## Pt2Co2GeSi3 [Pm], -2.4% biaxial strain in the (001) plane
PBEsol results
longest distance from Co to its first shell of neighbours: 3.000 Å
strain normal to the (001) plane: 2.418 %

## tetragonal In2AlP2Sb [I-4m2, tetragonal]
PBEsol results
calculated band gap: 0.18 eV

## L11 NiCu
LDA results
volume: 10.4 Å³ per atom

## cubic BaPbZr2O6 [Fm-3m, cubic]
MACE-MPA-0+D3(BJ) (machine-learned potential) results
bulk modulus: 163 GPa

## orthorhombic In2GaN3 [Imm2, orthorhombic]
r2SCAN results
remark: without LO-TO splitting
highest zone-center phonon frequency: 629 cm⁻¹

## Nb2VN3 [P-6m2], +1.2% biaxial strain in the (0001) plane
r2SCAN results
density of states within about 0.4 eV of the Fermi level: 0.187 states/eV per atom
energy relative to the unstrained cell: 6.479 meV/atom
mean in-plane stress, positive in tension: 8.692 GPa

## trigonal Ti2Sn2S7Se [P3m1, trigonal], ε_[1-100] = +1.2%, uniaxial
PBE+D3(BJ) results
lattice constant a: 3.571 Å
lattice constant c: 23.09 Å
density: 4.174 g/cm³
mean distance to the nearest neighbour: 2.506 Å
shortest distance from Ti to its first shell of neighbours: 2.420 Å
longest distance from Ti to its first shell of neighbours: 2.610 Å

## B2 LiMg [Pm-3m, cubic], at 1.5 gigapascals
revPBE results
volume: 19.8 Å³ per atom

## trigonal Ge5Si [P3m1, trigonal], biaxial ε∥ = -2%, (0001) plane
Tersoff (force field) results
remark: without LO-TO splitting
highest zone-center phonon frequency: 445 cm⁻¹

## trigonal WTiS3Se [P3m1, trigonal]
LDA results
formation energy: -1.06 eV per atom

## A-type Y2O3 [P-3m1, trigonal]
HSE06 results
calculated band gap: 5.74 eV
experiment: Y2O3 (cubic, Ia-3): band gap 5.6 eV

## monoclinic Mn3NiAs2O9 [C2, monoclinic]
PBE+U results
largest spin moment on one atom: 4.620 μB

## tetragonal LiCuH2 [P4/mmm, tetragonal]
PBE results
lattice constant a: 2.706 Å
lattice constant c: 3.987 Å
density: 4.124 g/cm³
mean distance to the nearest neighbour: 1.913 Å
shortest distance from Cu to another atom: 1.913 Å

## K3ScF2Cl4 [I4/mmm]
r2SCAN results
remark: doubtful
hole mass (harmonic mean over directions): 5.100 m_e

## ζ′-Ag2Ga, +1% biaxial strain in (0001), no Poisson relaxation
PBEsol results
remark: doubtful
density of states within about 0.2 eV of the Fermi level: 0.303 states/eV per atom

## orthorhombic Zn2Pd3 [Fmmm, orthorhombic]
r2SCAN results
density: 10.53 g/cm³
mean distance to the nearest neighbour: 2.586 Å
lattice constant a: 4.156 Å
lattice constant b: 4.158 Å
lattice constant c: 16.42 Å
mean distance from the Zn site to its 12 nearest neighbours: 2.718 Å

## tetragonal Hg2STe [P-4m2, tetragonal], biaxial ε∥ = +1%, (001) plane
r2SCAN results
calculated band gap: 0.00 eV

## La2Ni8AlGa [P-6m2]
LDA results
volume: 14.0 Å³ per atom

## trigonal Al8P2Bi3Sb3 [P3m1, trigonal]
PBE results
volume: 28.7 Å³ per atom

## tetragonal SnSi5 [I-4m2, tetragonal]
PET-MAD-S 1.6 (machine-learned potential) results
formation energy: 0.09 eV per atom

## tetragonal HgGeF6 [P4/mmm, tetragonal]
r²SCAN+D3(BJ) results
volume: 18.4 Å³ per atom

## cubic LuAu2In [Fm-3m, cubic], +3% biaxial strain in (001), no Poisson relaxation
PBEsol results
density of states within about 0.2 eV of the Fermi level: 0.427 states/eV per atom
mean Fermi velocity: 8.891 10⁵ m/s

## monoclinic Li4GeCO6 [C2, monoclinic], at 12 gigapascals
SevenNet-l3i5 (machine-learned potential) results
volume: 8.9 Å³ per atom

## PdNiIn3 [P3m1], -0.75% uniaxial strain along [11-20]
WC results
density of states within about 0.2 eV of the Fermi level: 0.305 states/eV per atom

## rhombohedral InGa4P4Sb [R3m, rhombohedral], ε_[0001] = +0.5%, uniaxial
LDA results
energy relative to the unstrained cell: 0.249 meV/atom
uniaxial stress, positive in tension: 0.691 GPa

## monoclinic Zn2As2O7 [C2/m, monoclinic], biaxial ε∥ = +1%, (010) plane
PBEsol results
calculated band gap: 1.83 eV

## tetragonal Mg2Cu3O5 [I-4m2, tetragonal]
MACE-MPA-0 (machine-learned potential) results
lowest optical phonon at the zone centre (negative if imaginary): 76.57 cm⁻¹

## CaCu5-type LaCu5 [P6/mmm]
PBEsol results
formation energy: -0.13 eV per atom
experiment: formation enthalpy -75.7 kJ/mol (298 K)

## tetragonal MgSc2O4 [I4/mmm, tetragonal]
SevenNet-l3i5 (machine-learned potential) results
remark: without LO-TO splitting
highest zone-center phonon frequency: 871 cm⁻¹

## CsKMgSe2 [P-4m2]
PBEsol results
density: 3.510 g/cm³
mean distance to the nearest neighbour: 2.977 Å
lattice constant a: 4.844 Å
lattice constant c: 7.142 Å
mean distance from the Se site to its 2 nearest neighbours: 2.751 Å

## hexagonal CuO [P63mc, hexagonal]
LDA results
elastic constant C13: 157.1 GPa
elastic constant C33: 305.7 GPa
elastic constant C44: 19.90 GPa
Poisson's ratio (Hill average): 0.436
longitudinal speed of sound in a polycrystal: 5.603 km/s
transverse speed of sound in a polycrystal: 1.892 km/s
experiment: CuO (C2/c): Poisson's ratio 0.31 (polycrystal, measured elastic data extrapolated to full density)

## cubic KLaHf2O6 [Fm-3m, cubic]
PBE results
remark: doubtful
hole mass (harmonic mean over directions): 1.396 m_e